Calculated properties

r2SCAN+D3(BJ) predicts that Ne in Im3̄m, #229 (+3% (001) biaxial strain, out-of-plane dimension fixed) (remark: doubtful: two programs disagree under rVV10) has a hole conductivity effective mass (directional harmonic mean) of 6.176 m₀ and an energy relative to the unstrained structure of 0.666 meV per atom.

r²SCAN gives Hf₂W in C2/m, #12 an E_form of 0.06 eV atom⁻¹.

WC predicts that Cd₂MgTe₃ in P3m1, #156 has a computed electronic band gap of 1.04 eV.

SCAN predicts that MnP-type ZrTe in Pnma (+4.5% shear strain between [010] and [001]) has a computed electronic band gap of 0.00 eV.

SevenNet-l3i5 (machine-learned potential) gives GeLi₂S₄Zn in I4̄2m, #121 an E_form of -0.89 eV atom⁻¹.

TM gives D022 VPt3 in I4/mmm (spins alternating (110) planes) (remark: doubtful: it includes the strain energy of another functional's geometry) a ΔE with respect to the FM-initialized state of -12.75 meV per V atom.

MACE-MPA-0 (machine-learned potential) predicts that Sb₂Te₃ in R3̄c, #167 has a volume per atom of 35.8 Å³ per atom. When Sb2Te3 (R-3m) is measured, the volume is 31.97 Å³/atom (302 K, diffraction).

PBEsol gives LaCN2Cl in P21/m (-3.6% biaxial strain in the (001) plane, other dimensions held) a ⟨dNN⟩ of 1.810 Å, a shortest center-to-vertex distance in the Cl coordination polyhedron of 2.942 Å and a d_max from Cl to its first coordination shell of 3.440 Å.